Tl3B3S10 (P-1): calculated and measured properties

Volume: calculated: r2SCAN 22.53 Å³/atom | experiment: 21.79 Å³/atom (diffraction)